BaCs6F8 in Fm-3m | r²SCAN | average volume per atom: 29 A^3/atom
Sr3Al2 in Cmmm | r²SCAN | average volume per atom: 38 A^3/atom
Ru2NiRbO8 in C2/m | r2SCAN+U | average volume per atom: 16 A^3/atom
Ga4ZnPd3Sr2 in P-4m2 | r²SCAN | average volume per atom: 20 A^3/atom
Nb4Mn6MgO18 in P3 | r2SCAN+U | average volume per atom: 12 A^3/atom
NpLa2Tl3Te6 in C2/m | r2SCAN+rVV10 | average volume per atom: 37 A^3/atom
NaBiS2O8 in P2_1/m | r²SCAN | average volume per atom: 13 A^3/atom
ZnPdZr6 in Pm-3 | r²SCAN | average volume per atom: 21 A^3/atom
Sn in P6_3/mmc | r²SCAN | average volume per atom: 27 A^3/atom [experimental value: Sn (I41/amd): volume = 27.05 Å³/atom (diffraction)]
MnFe2CoP2 in Pmc21 | r²SCAN | average volume per atom: 11 A^3/atom
Co9Ti2Y in R-3m | r²SCAN | average volume per atom: 13 A^3/atom
Rh3TlCs2F12 in R-3m | r²SCAN | average volume per atom: 17 A^3/atom
Cm2Se2S in Cmcm | r2SCAN+rVV10 | average volume per atom: 26 A^3/atom
Tl4Cu3Br10 in I4/mmm | r2SCAN+rVV10 | average volume per atom: 27 A^3/atom
GaCsBr3 in P2_1/c | r2SCAN+rVV10 | average volume per atom: 37 A^3/atom
NpCrF6 in C2/m | r2SCAN+U | average volume per atom: 16 A^3/atom
Cu2C4N2H4SI2 in P-1 | r2SCAN+rVV10 | average volume per atom: 15 A^3/atom [experimental value: volume = 14.97 Å³/atom (100 K, diffraction)]
C10H16B2N2O2 in C2/c | r2SCAN+rVV10 | average volume per atom: 9 A^3/atom [experimental value: volume = 9.24 Å³/atom (173 K, diffraction)]
EuInAs in P4/nmm | r2SCAN+rVV10 | average volume per atom: 27 A^3/atom
SnCa2As2 in P4/mbm | r2SCAN+rVV10 | average volume per atom: 24 A^3/atom
Ga3Ag5Sr2 in P-4m2 | r²SCAN | average volume per atom: 22 A^3/atom
K3TeF in Pm-3m | r2SCAN+rVV10 | average volume per atom: 28 A^3/atom
PuURa2O6 in Fm-3m | r2SCAN+U | average volume per atom: 18 A^3/atom
CrRbI3 in C2/c | r2SCAN+U+rVV10 | average volume per atom: 38 A^3/atom [experimental value: CrRbI3 (C2): volume = 37.65 Å³/atom (diffraction)]